Computed values

PET-OMat-S (machine-learned potential) predicts that K2MgGeCl6 [R-3] has a V/N of 27 Å^3/atom. r²SCAN predicts that tetragonal zircon bismuth vanadate (+0.8% [100] uniaxial strain) has a V/N of 14 Å^3/atom. Experiment gives unstrained BiVO4 (I41/amd) a volume of 14.63 Å³/atom (diffraction). GGA-PBEsol gives MgCu2SnSe3Te [Cm] a V/N of 25 Å^3/atom. r2SCAN+SOC predicts that Sc2Pt4Cu2B [I4/mmm] has a V/N of 15 Å^3/atom. r²SCAN predicts that Y3CoAl3Si2 [P-62m] has a V/N of 19 Å^3/atom. MACE-MPA-0 (machine-learned potential) predicts that Ti4HfC4 [I4/m] has a V/N of 12 Å^3/atom. PET-OMAD-S (machine-learned potential) gives TaAlW2 [Fm-3m] a V/N of 16 Å^3/atom. AM05 gives ZnAl4As4S [R3m] (under biaxial strain of +2.4% in the (0001) plane) a V/N of 23 Å^3/atom. r2SCAN+D3(BJ) gives NaAg2InCl6 [R3] a V/N of 24 Å^3/atom. r²SCAN gives GeSi3C4 [P-4m2] a V/N of 11 Å^3/atom. r²SCAN predicts that wurtzite gallium nitride [P6_3mc] (+2.4% [1-100] uniaxial strain) has a V/N of 12 Å^3/atom. Experiment gives unstrained GaN (P63mc) a volume of 11.52 Å³/atom (diffraction). GFN1-xTB (tight binding) predicts that Ga7P3As3Sb [R3m] has a V/N of 24 Å^3/atom. HSE06+D3 gives Hf2SnSe6 [P-3m1] (under biaxial strain of +1% in the (0001) plane) a V/N of 26 Å^3/atom. BEEF-vdW gives MgNa2SnSSe3 [Cm] a V/N of 30 Å^3/atom. r2SCAN+D4 predicts that MgHg4STe4 [I-4m2] (under biaxial strain of -1.5% in the (001) plane) has a V/N of 32 Å^3/atom. r²SCAN gives Pb2SnSe2Te [P-3m1] (under biaxial strain of +4.5% in the (10-10) plane) a V/N of 32 Å^3/atom.